First-principles data

Q: What does PBEsol give for TaNbCo4 (R-3m)?
A: The magnetic moment is 0.10 μ_B/atom.

Q: What does PBEsol give for a sheet of In5GaTe4Se2 (ε_biax = +3% in plane)?
A: The strain energy per atom is 11.23 meV atom⁻¹ and the mean in-plane 2D stress (positive = tensile) is 1.693 N/m.

Q: What does r2SCAN give for rock-salt lanthanum mononitride (under biaxial strain of +1% in the (001) plane)?
A: The V/N is 18.8 Å³ per atom.
When unstrained LaN (Fm-3m) is measured, the volume is 18.30 Å³/atom (diffraction).

Task: estimate the PET-OMAD-S (machine-learned potential) result for wadsleyite (Mg2SiO4) (Imma) (+1% uniaxial strain along [001], other dimensions held).
Answer: strain energy per atom 0.772 meV atom⁻¹ and uniaxial stress (tension positive) 2.485 GPa

Task: estimate the rev-vdW-DF2 result for the Ca-Mg-Tl compound Ca6MgTl (R-3m) ((0001)-plane biaxial strain: +3%, cell clamped out of plane).
Answer: theoretical energy band gap 0.00 eV

Task: estimate the LDA (VWN) result for rock-salt cadmium(II) sulfide (NaCl-type starting structure) (remark: doubtful: it includes the strain energy of another functional's geometry).
Answer: energy difference ΔE with respect to the zincblende phase 70.93 meV atom⁻¹

Q: What does PBE0@PBE give for Au2MgSiS4 (I-42m) (at a pressure of 4 GPa)?
A: The theoretical energy band gap is 2.32 eV.

Task: estimate the rVV10 result for the Hg-Ga compound HgGa3 (P6_3/mmc) (remark: doubtful: it includes the strain energy of another functional's geometry).
Answer: heat of formation 0.11 eV per atom

Q: What does SevenNet-0 (machine-learned potential) give for AlNbO4 (aluminium niobate) (P-4m2)?
A: The minimum optical phonon frequency ω_min at the Γ point (imaginary modes negative) is -92.01 1/cm.

Task: estimate the PET-OMAD-S+D3(BJ) (machine-learned potential) result for ordered Na0.5Li0.5NbO3 (R3).
Answer: V/N 11.1 Å³ per atom

Task: estimate the PBE result for iron bismuth phosphide (FeBiP) (P2_1/c).
Answer: heat of formation -0.12 eV per atom

Task: estimate the r2SCAN result for ordered GaP0.5As0.5 (P3m1) (under biaxial strain of +1.5% in the (0001) plane).
Answer: hole conductivity effective mass (directional harmonic mean) 0.170 mₑ, strain energy per atom 5.268 meV atom⁻¹ and avg. in-plane stress (+ = tension) 2.683 GPa